ScZrMn3Co [P63mc, hexagonal] | r2SCAN meta-GGA | density: 6.41 g/cm³ | energy above competing phases: 47 meV/atom | cohesive energy: 4.19 eV/atom | states at Fermi level: 0.75 per eV per atom
Na4MoSe5 [P1] | r2SCAN meta-GGA | density: 3.93 g/cm³ | energy above competing phases: 60 meV/atom | cohesive energy: 3.20 eV/atom
WO3(NO)(NO3) [Cm, monoclinic] | r²SCAN+rVV10 | density: 3.96 g/cm³ | energy above competing phases: 164 meV/atom | cohesive energy: 4.70 eV/atom
MnCoGa8 [Pm-3m] | r2SCAN meta-GGA | density: 6.55 g/cm³ | cohesive energy: 3.17 eV/atom | states at Fermi level: 0.434 per eV per atom
In3Mo8O8 [P63/m] | r2SCAN meta-GGA | density: 7.68 g/cm³ | cohesive energy: 5.23 eV/atom | states at Fermi level: 0.245 per eV per atom
MoMn [Pm-3m] | r2SCAN meta-GGA | density: 8.82 g/cm³ | cohesive energy: 4.20 eV/atom | states at Fermi level: 1.087 per eV per atom
Sc2O3 [I4/m], no spin | r2SCAN meta-GGA | density: 2.82 g/cm³ | cohesive energy: 6.94 eV/atom [lab value: Sc2O3 (Ia-3): cohesive energy = 7.03 eV per atom (with the zero-point motion left in, extrapolated to 0 K, from enthalpies of formation and atomisation); Sc2O3 (body-centred cubic, Ia-3): density = 3.864 g/cm³]
BiScTe3 [P2/c, monoclinic] | r²SCAN+rVV10 | density: 6.44 g/cm³ | cohesive energy: 3.68 eV/atom
MoSbO5 [Cc] | r²SCAN+rVV10 | density: 5.81 g/cm³ | energy above competing phases: 31 meV/atom | cohesive energy: 5.13 eV/atom | states at Fermi level: 0.08 per eV per atom
Ba4Sr2Sn3Tc3O18 [P-1, triclinic] | HSE06 hybrid DFT | density: 6.66 g/cm³ | energy above competing phases: 26 meV/atom
Be3In2O4 [Pca21] | r2SCAN meta-GGA | density: 5.51 g/cm³ | energy above competing phases: 56 meV/atom | cohesive energy: 5.34 eV/atom | states at Fermi level: 0.05 per eV per atom
Sc2ZrSiP2S12 [P-1] | r²SCAN+rVV10 | density: 2.50 g/cm³ | cohesive energy: 4.62 eV/atom
TcNiSi2 [C2] | r2SCAN meta-GGA | density: 7.32 g/cm³ | energy above competing phases: 66 meV/atom | cohesive energy: 5.55 eV/atom | states at Fermi level: 0.31 per eV per atom
YScV2Ge2 [I4mm] | r2SCAN meta-GGA | density: 5.49 g/cm³ | energy above competing phases: 35 meV/atom | cohesive energy: 4.89 eV/atom | states at Fermi level: 0.39 per eV per atom
GeTaSe4 [P-6m2, hexagonal] | r²SCAN+rVV10 | density: 6.97 g/cm³ | energy above competing phases: 236 meV/atom | cohesive energy: 4.25 eV/atom | states at Fermi level: 0.50 per eV per atom
Al2Te2S [Cc, monoclinic] | r²SCAN+rVV10 | density: 3.84 g/cm³ | energy above competing phases: 15 meV/atom | cohesive energy: 3.87 eV/atom
TiSbO2 [C2/c] | r²SCAN+U+rVV10 | density: 5.18 g/cm³ | energy above competing phases: 55 meV/atom | states at Fermi level: 0.02 per eV per atom
ScAl3O6 [C2/c, monoclinic] | r2SCAN meta-GGA | density: 3.61 g/cm³ | energy above competing phases: 35 meV/atom | cohesive energy: 6.60 eV/atom
MnOs2O6 [P42/mnm] | r²SCAN+U | density: 9.00 g/cm³ | energy above competing phases: -9 meV/atom | states at Fermi level: 0.10 per eV per atom
CuAlTeSe [Cc, monoclinic] | r2SCAN meta-GGA | density: 5.06 g/cm³ | energy above competing phases: 16 meV/atom | cohesive energy: 3.64 eV/atom
NbMnCo [Cmcm] | r2SCAN meta-GGA | density: 8.34 g/cm³ | cohesive energy: 4.88 eV/atom | states at Fermi level: 0.87 per eV per atom
Mn2Al2C3 [R-3m, rhombohedral] | DFT (PBEsol) | density: 4.55 g/cm³ | energy above competing phases: 287 meV/atom | states at Fermi level: 0.48 per eV per atom
GaSi2 [P-3m1, trigonal] | r2SCAN meta-GGA | density: 3.37 g/cm³ | energy above competing phases: 194 meV/atom | cohesive energy: 3.86 eV/atom | states at Fermi level: 0.19 per eV per atom
GaMoSbSe5 [P21/c, monoclinic] | r²SCAN+rVV10 | density: 5.65 g/cm³ | energy above competing phases: 34 meV/atom | cohesive energy: 3.72 eV/atom
HgIn2GeAs4 [I-42m, tetragonal] | r2SCAN meta-GGA | density: 6.18 g/cm³ | energy above competing phases: 31 meV/atom | cohesive energy: 2.77 eV/atom | states at Fermi level: 0.00 per eV per atom
Ti2Zn3Si [P4/mmm, tetragonal] | r2SCAN meta-GGA | density: 6.09 g/cm³ | energy above competing phases: 90 meV/atom | cohesive energy: 3.42 eV/atom | states at Fermi level: 0.52 per eV per atom
Mg3Ga2O6 [Pmma, orthorhombic] | r2SCAN meta-GGA | density: 4.71 g/cm³ | cohesive energy: 5.10 eV/atom
MnV2S3 [R-3c] | r2SCAN meta-GGA | density: 4.35 g/cm³ | energy above competing phases: 19 meV/atom | cohesive energy: 4.81 eV/atom
TaSiO4 [P1, triclinic] | r2SCAN meta-GGA | density: 5.28 g/cm³ | energy above competing phases: 117 meV/atom | cohesive energy: 6.85 eV/atom
Sr2PtH2I2 [P-3m1, trigonal] | r²SCAN+rVV10 | density: 5.32 g/cm³ | energy above competing phases: 84 meV/atom | cohesive energy: 3.69 eV/atom
BCN [P2/m] | r2SCAN meta-GGA | density: 3.49 g/cm³ | energy above competing phases: 239 meV/atom [lab value: BCN (hexagonal): density = 2.257 g/cm³ (powder, X-ray density, sample 1 of 3, X-ray diffraction)]
HfTi2N4 [P2/c, monoclinic] | r2SCAN meta-GGA | density: 6.79 g/cm³ | energy above competing phases: 55 meV/atom | cohesive energy: 6.69 eV/atom